Simulation summary

| compound | symmetry | measured | functional | average volume per atom [A^3/atom] |
|---|---|---|---|---|
| 3R-niobium diselenide | R3m, rhombohedral | volume 21.62 Å³/atom (diffraction) | r2SCAN+D3(BJ) | 22.0 |
| Pt2FeMo | P4/mmm, tetragonal | - | PBEsol | 14.2 |
| InKO2 | P63/mmc, hexagonal | - | HSE06 | 14.5 |
| Al3RuLa | Pm-3m, cubic | - | PBEsol | 20.6 |